Simulation summary

Within MACE-MPA-0 (machine-learned potential), CoFe₂Pd₈ (C2/m) is found to have a lowest optical phonon at the zone centre (negative if imaginary) of 79.56 cm⁻¹.

Within SevenNet-0 (machine-learned potential), BiCd₂InO₆ (R3) is found to have a lowest optical phonon at the zone centre (negative if imaginary) of 83.96 cm⁻¹.

Sc2FeAl4Si2 (I4/mmm) was studied in GGA-PBEsol, where its lowest optical phonon at the zone centre (negative if imaginary) equals 118.3 cm⁻¹.

H₆MgSn (R-3) was studied in GGA-PBEsol, where its lowest optical phonon at the zone centre (negative if imaginary) equals 183.8 cm⁻¹.

Within r2SCAN+D3(BJ), CO₂ (R-3c) (P = 4 GPa) is found to have a lowest optical phonon at the zone centre (negative if imaginary) of 55.65 cm⁻¹.

Within MACE-MPA-0 (machine-learned potential), Co₄FeZn (C2/m) is found to have a lowest optical phonon at the zone centre (negative if imaginary) of 87.85 cm⁻¹.

CSi₄Sn₃ (Pmm2) was studied in GFN1-xTB (tight binding), where its lowest optical phonon at the zone centre (negative if imaginary) equals -59.68 cm⁻¹.

Within r²SCAN, MnPtAu2 (P4/mmm) (remark: not the ground state) is found to have a lowest optical phonon at the zone centre (negative if imaginary) of 89.85 cm⁻¹.

Within r2SCAN+rVV10, MoSeTe (C2/m) is found to have a lowest optical phonon at the zone centre (negative if imaginary) of -196.9 cm⁻¹.

CaSn2Te3 (Immm) was studied in MACE-MPA-0 (machine-learned potential), where its lowest optical phonon at the zone centre (negative if imaginary) equals 20.99 cm⁻¹.

Within PET-OMat-S (machine-learned potential), AgCdSr₂ (P2₁/m) is found to have a lowest optical phonon at the zone centre (negative if imaginary) of 44.90 cm⁻¹.

Within MACE-MPA-0 (machine-learned potential), CuPdPtRu (F-43m) is found to have a lowest optical phonon at the zone centre (negative if imaginary) of 102.9 cm⁻¹.

Al₄MoNi₂Ti (Pmm2) was studied in EAM (force field) (remark: doubtful: it relaxed to a cell whose proportions differ from the given one's by over 8%), where its lowest optical phonon at the zone centre (negative if imaginary) equals 34.59 cm⁻¹.

Within PET-OMat-S (machine-learned potential), Mg₂Rb₄SiSn (Amm2) is found to have a lowest optical phonon at the zone centre (negative if imaginary) of 40.85 cm⁻¹.

Within r2SCAN+D3(BJ), C16H6S6 (C2/c) is found to have a lowest optical phonon at the zone centre (negative if imaginary) of 37.02 cm⁻¹.

FeInNV₂ (P4/mmm) was studied in GGA-PBEsol, where its lowest optical phonon at the zone centre (negative if imaginary) equals 155.3 cm⁻¹.

Within MACE-MPA-0 (machine-learned potential), Ni₄Pb₄Y₃ (Immm) is found to have a lowest optical phonon at the zone centre (negative if imaginary) of -37.45 cm⁻¹.

Ag₂AlBaMg (I-4m2) was studied in MACE-MPA-0 (machine-learned potential), where its lowest optical phonon at the zone centre (negative if imaginary) equals 71.52 cm⁻¹.

C₁₀H₂₀MgO₁₂ (P-1) (P = 0.5 GPa) was studied in PET-OMat-S+D3(BJ) (machine-learned potential), where its lowest optical phonon at the zone centre (negative if imaginary) equals 60.45 cm⁻¹.

Within GGA-PBEsol, Ba₂NbO₆Sc (Amm2) ((010) in-plane biaxial strain of -4.5%) is found to have a lowest optical phonon at the zone centre (negative if imaginary) of 80.69 cm⁻¹.

AgHS (Pmc2₁) was studied in GGA-PBEsol, where its lowest optical phonon at the zone centre (negative if imaginary) equals 25.43 cm⁻¹.

In the lab, CSi (P63mc) shows an electronic permittivity of 6.56 (4H, in the basal plane) and a refractive index of 2.64 (4H, at 600 nm). In the lab, CSi (4-layer polytype, P63mc) shows a size of the birefringence of 0.0543 (doped, at 584 nm, interference fringes in a prism). 4H-CSi (P6₃mc) (P63mc starting geometry) was studied in r²SCAN, where its lowest optical phonon at the zone centre (negative if imaginary) equals 199.8 cm⁻¹, its mean electronic relative permittivity equals 6.621, its long-wavelength refractive index (mean over directions) equals 2.573 and its birefringence (extraordinary less ordinary index) equals 0.050.

AlW₇ (P4/mmm) was studied in PET-OMat-S (machine-learned potential), where its lowest optical phonon at the zone centre (negative if imaginary) equals 107.5 cm⁻¹.

KInCl3 (R3) was studied in PET-MAD-S 1.6+D3(BJ) (machine-learned potential), where its lowest optical phonon at the zone centre (negative if imaginary) equals 49.26 cm⁻¹.

Within SevenNet-l3i5 (machine-learned potential), LaNaO₆Ru₂ (P4/mmm) is found to have a lowest optical phonon at the zone centre (negative if imaginary) of -75.05 cm⁻¹.

Within PET-OMAD-S (machine-learned potential), HgPbSe₂ (P-3m1) is found to have a lowest optical phonon at the zone centre (negative if imaginary) of 44.20 cm⁻¹.

Within HSE, Rh₇Zn (Fm-3m) is found to have a lowest optical phonon at the zone centre (negative if imaginary) of 118.0 cm⁻¹.

Within PET-MAD-S 1.6 (machine-learned potential), Mg8Pt4Pd2ZnAu (P2/m) is found to have a lowest optical phonon at the zone centre (negative if imaginary) of 55.10 cm⁻¹.

Within SevenNet-l3i5 (machine-learned potential), C₅Cr₆ (C2/m) is found to have a lowest optical phonon at the zone centre (negative if imaginary) of 89.29 cm⁻¹.

Within r²SCAN, F₆LiPtRb (P312) is found to have a lowest optical phonon at the zone centre (negative if imaginary) of 62.03 cm⁻¹.

CoNi₄Pd (Pm) was studied in EAM (force field), where its lowest optical phonon at the zone centre (negative if imaginary) equals 93.04 cm⁻¹.

TaW₇ (Immm) was studied in PET-MAD-S 1.6 (machine-learned potential), where its lowest optical phonon at the zone centre (negative if imaginary) equals 91.44 cm⁻¹.